DFT results

With MS0, we obtain for Al₃Au₂Hf₃Ir (space group P6̄2m, no. 189) (at 8 GPa) a computed band gap of 0.0 eV. Calculations on Y₅Zn₃ (space group P6₃/mcm, no. 193) with DFT-HSE06 yield a computed band gap of 0.0 eV. With HISS, we obtain for Mg4Sn3 (space group Immm) (at 1 GPa) a computed band gap of 0.0 eV. Calculations on As₂K₄LiRb (space group R3̄m, no. 166) with DFT-HSE06 yield a computed band gap of 1.0 eV. With PBEsol+DMFT, we obtain for awaruite (FeNi₃) (+3% biaxial strain in the (111) plane) a computed band gap of 0.0 eV. Calculations on Al6PAs2Sb3 (space group Cm) with DFT-HSE06 yield a computed band gap of 1.4 eV. With DFT-r2SCAN, we obtain for CoNbSi (space group P6̄2m, no. 189) a computed band gap of 0.0 eV. Calculations on Ge₂Te₇Y₂ (space group C2/m, no. 12) with DFT-HSE06 yield a computed band gap of 0.0 eV. With HSE06+D3(BJ), we obtain for 2H-S₂Ta (+2.4% uniaxial strain along [1-100], other dimensions held) a computed band gap of 0.0 eV. Calculations on Ba2CdP2 (space group Cmc21) (on the lattice of Ba2MgP2) with DFT-PBEsol yield a computed band gap of 0.7 eV. With DFT-HSE06, we obtain for α-PbO2-type O₂Sn (+2.4% uniaxial strain along [001]) a computed band gap of 3.0 eV. As measured, O2Sn (Pbcn) has a band gap of 3.74 eV (film, optical transmission). With DFT-PBEsol, we obtain for Al₅As₂N₂P (space group R3m, no. 160) (R3m order with 20% unlike pairs) a computed band gap of 0.0 eV. With vdW-DF-cx, we obtain for CoIn2 (space group Fddd) (at 5 GPa) a computed band gap of 0.0 eV. With DFT-PBEsol, we obtain for CoGa₂Hf₆ (space group P6̄2m, no. 189) (at 16 GPa) a computed band gap of 0.0 eV. With HSE06+D3(BJ), we obtain for C₈H₇SbTe₂ (space group P2₁, no. 4) (-1% biaxial strain in the (001) plane) a computed band gap of 1.0 eV. Calculations on MgPbSe₅Sn₃ (space group Cm, no. 8) (+1% uniaxial strain along [001]) with DFT-r2SCAN yield a computed band gap of 0.3 eV. With DFT-PBEsol, we obtain for tetragonal O₃W (space group P4/ncc, no. 130) (+1.5% uniaxial strain along [001], other dimensions held) a computed band gap of 1.0 eV. Experimentally, unstrained O3W (P21/c) has a band gap of 2.8 eV (approximate). With DFT-HSE06, we obtain for MoS₆SnW (space group P3m1, no. 156) a computed band gap of 0.0 eV. Calculations on Be₄Mg₂Se₃Te₃ (space group P3m1, no. 156) with DFT-HSE06 yield a computed band gap of 1.9 eV. Calculations on C₅Ge₄Si₇ (space group Pm, no. 6) with DFT-HSE06 yield a computed band gap of 0.0 eV. With DFT-HSE06, we obtain for Co₃Ni₄Pt₃ (space group P3m1, no. 156) a computed band gap of 0.0 eV. With HSEsol, we obtain for Sc₂Se₃ (space group Fddd, no. 70) (-2% biaxial strain in the (001) plane) a computed band gap of 1.2 eV. In experiments on unstrained Sc2Se3 (Fddd), the band gap is 2.13 eV. Calculations on AlPO4 (space group P6222) with DFT-HSE06 yield a computed band gap of 7.5 eV. As measured, AlPO4 (phase not stated) has an optical gap of 8.1 eV. With DFT-r2SCAN, we obtain for CrO₄Pd (space group Cmmm, no. 65) (spins parallel) a computed band gap of 0.0 eV. Calculations on CuInSn2O6 (space group R3) (+2% uniaxial strain along [11-20]) with WC yield a computed band gap of 0.0 eV. With HSE06+D3(BJ), we obtain for CH₇N₇O₄ (space group Pc, no. 7) (at 4 GPa) a computed band gap of 3.3 eV. Calculations on SbSiTe₂Ti₂ (space group P4̄m2, no. 115) with DFT (LDA) yield a computed band gap of 0.0 eV. Calculations on rhombohedral Bi (space group R3̄m, no. 166) with AM05 yield a computed band gap of 0.0 eV. Experimentally, it has a smallest direct gap of 0.01 eV (semimetal, gap at L point, approximate). With HSE06+D3(BJ), we obtain for C₃H₂₀N₄S₁₀ (space group Fmm2, no. 42) (at 1.5 GPa) a computed band gap of 2.5 eV. With DFT-r2SCAN, we obtain for In₂Pt₅Sc (space group I4/mmm, no. 139) (-1.5% biaxial strain in the (001) plane) a computed band gap of 0.0 eV. Calculations on ordered MoTe₁.₇₅Se₀.₂₅ (space group Cm, no. 8) with r2SCAN+rVV10 yield a computed band gap of 0.8 eV. With r2SCANh, we obtain for C₂₈H₁₄O₆ (space group P2₁/c, no. 14) (at 2 GPa) a computed band gap of 1.0 eV.